Compound & Space group & System & observed & Theory & Remark & EA [eV] \\
\hline
ordered Cd$_{0.4}$Zn$_{0.6}$S$_{0.6}$Se$_{0.4}$ & R3m & (11-20) slab, 6.0 Å film & - & DFT-LDA & - & 4.0 \\
WS3 & P4/ncc & sheet, 1 layer & - & r²SCAN+D3(BJ) & - & 4.7 \\
ordered WSe$_{0.5}$Te$_{1.5}$ & C2/m & two-dimensional (2D) nanosheet, 2 layers & - & DFT-LDA & - & 4.1 \\
Si & C2/m & (001) slab, 17.3 Å film, hydrogen-capped & - & r²SCAN & - & 4.1 \\
Mg4CdS5 & R3m & (11-20) surface, 6.1 Å film & - & GGA-PBE & - & 3.4 \\
MgZnO2 & P3m1 & (11-20) surface, 9.9 Å film & - & PW91 & - & 3.6 \\
wurtzite AlAs & - & (10-10) slab, 10.4 Å film & AlAs (F-43m): electron affinity 3.5 eV (approximate value) & rSCAN & - & 3.7 \\
SnSi3 & P3m1 & (11-20) surface, 8.1 Å film, hydrogen-capped & - & GGA-PBE & - & 3.3 \\
Cu2Te4BrCl & - & sheet & - & GGA-PBE & - & 4.3 \\
ordered AgCl$_{0.6}$Br$_{0.4}$ & Immm & (100) slab, 3.9 Å film & - & DFT-LDA & - & 4.4 \\
berndtite (S$_{2}$Sn) & P-3m1 & two-dimensional (2D) nanosheet, 2 layers & S2Sn (P-3m1): electron affinity 4.16 eV (single crystal, 300 K, slight surface contamination, possible band bending, XPS and IPES) & r²SCAN & - & 5.2 \\
O$_{2}$Si & Pna2$_{1}$ & (010) slab, 14.1 Å film & O2Si (phase not stated): electron affinity 0.9 eV & HSE06@PBE & - & 3.7 \\
roquesite (CuInS$_{2}$) & - & (110) slab, 5.8 Å film & CuInS2 (chalcopyrite, I-42d): electron affinity 4.04 eV & GGA-PBE & - & 4.0 \\
ordered Si$_{0.5}$Ge$_{0.25}$Sn$_{0.25}$ & P3m1 & (11-20) slab, 6.1 Å film, hydrogen-capped & - & GGA-PBEsol & - & 3.2 \\
MgScGaO4 & R3m & (11-20) surface, 4.9 Å film & - & GGA-PBEsol & - & 2.6 \\
InGa2P3 & Imm2 & (010) surface, 5.9 Å film & - & GGA-PBE & - & 5.1 \\
zinc-blende InP & - & (110) slab, 16.7 Å film & electron affinity 4.4 eV ((110) face, derived from the photoelectric threshold) & DFT-LDA & - & 4.2 \\
vacancy-ordered double perovskite Cl$_{6}$Rb$_{2}$Ti & - & (111) slab, 5.9 Å film & - & GGA-PBEsol & - & 4.4 \\
BiSbTe3 & R3m & sheet, 1 layer & - & r²SCAN+D4 & doubtful & 4.2 \\
MgO$_{3}$Si & C2/m & (100) slab, 5.2 Å film & - & GGA-PBEsol & - & 3.5 \\
wurtzite ZnO & P63mc & (10-10) surface, 11.4 Å film & electron affinity 4.6 eV (single crystal, (10-10) face, sputtered and annealed, extrapolated to time zero after annealing, ARUPS) & GGA-PBEsol & - & 5.0 \\
rock-salt MgO & - & (110) slab, 17.9 Å film & MgO (Fm-3m): electron affinity 1 eV & PBE0@PBE & - & 1.9 \\
chalcopyrite N$_{2}$NaP & - & (110) slab, 8.8 Å film & - & r²SCAN & - & 2.1 \\
Hg2SeTe & Pmc21 & (110) surface, 3.9 Å film & - & DFT-LDA & - & 4.5 \\
wurtzite GaSb & P63mc & (10-10) surface, 7.6 Å film & GaSb (F-43m): electron affinity 4.06 eV (approximate value) & GGA-PBEsol & - & 4.1 \\
ordered In$_{0.6}$Ga$_{0.4}$As$_{0.8}$Sb$_{0.2}$ & Imm2 & (100) slab, 8.5 Å film & - & GGA-PBEsol & - & 4.0 \\
C & Fd-3m & (111) slab, 8.2 Å film, hydrogen-capped & - & GGA-PBEsol & - & 0.8 \\
rock-salt ClK & Fm-3m & (110) slab, 6.6 Å film & ClK (Fm-3m): electron affinity 0.6 eV (published photoelectric threshold minus luminescence-excitation gap) & HSE06@PBE & - & 1.3 \\
TiRuTe & F-43m & (110) surface, 10.7 Å film & - & WC & - & 3.8 \\
ordered Sn$_{0.5}$Ge$_{0.25}$Si$_{0.25}$ & R3m & (11-20) slab, 8.5 Å film, hydrogen-capped & - & r²SCAN & - & 3.7 \\
CoNbPb & F-43m & (110) slab, 10.6 Å film & - & GGA-PBE & - & 4.2 \\
tetragonal O$_{2}$Zr & - & (100) slab, 9.0 Å film & O2Zr (phase not stated): electron affinity 2.4 eV & GGA-PBEsol & - & 2.1 \\